DFT results

CdHg4SSe4 (Imm2), (010) surface, 6.5 Å film by DFT-r2SCAN -> surface energy 0.3 J/m2
Ni2CuAl5 (R3m), neutral Ni vacancy (12-fold site), 32-atom cell, from the pure elements by r2SCAN+rVV10 -> formation energy 1.3 eV
RbPb2Br5 (I4/mcm) by DD-RSH-CAM -> calculated widest gap near the Fermi level 4.764 eV, calculated gap between filled and empty levels 4.764 eV [experiment: optical gap 3.42 eV (polarized optical absorption edge)]
(11-20)-oriented La2Pd2SiAs surface (P-6m2), 4.3-Å-thick slab by DFT-HSE06 -> density of states within about 0.2 eV of the Fermi level 0.551 states/eV per atom
CoCrO4 (Cmcm), (110) surface, 13.4 Å film by DFT-r2SCAN (remark: doubtful: the cell isn't fully relaxed) -> electron affinity 4.5 eV
CeRu4Sn6 (I-42m), (100) surface, 10.3 Å film by DFT-r2SCAN -> work function 4.3 eV
NbPtSi (Pnma), Zn substituting for Pt, 1 in 8 by DFT-PBEsol -> substitution energy 1.4 eV
Sn2Ge8Se3S3Te4 (Amm2) by DFT-r2SCAN -> formation energy -0.1 eV/atom
Ge3Se4 (C2/m) by DFT-HSE06 -> calculated band gap 0.0 eV
CsRb2Ag3AsP (R3m) by DFT-HSE06 -> density 4.920 g/cm³, mean distance to the nearest neighbour 2.914 Å, lattice constant a 6.288 Å, lattice constant c 21.69 Å, mean distance from As to its 3 nearest neighbours 2.549 Å, mean distance from P to its 3 nearest neighbours 2.453 Å
CaWO4 (C2/c) by DFT-r2SCAN -> lattice constant a 7.436 Å, lattice constant b 11.36 Å, lattice constant c 5.257 Å
YW4Cu3O12 (Im-3) by DFT-r2SCAN -> formation energy -1.8 eV/atom